Calculated properties

Cs2KLuI6 in Fm-3m, #225; HSE06; calculated direct band gap: 4.55 eV
cubic ZnTe; HSE06; calculated direct band gap: 2.32 eV; vs expt.: band gap 2.26 eV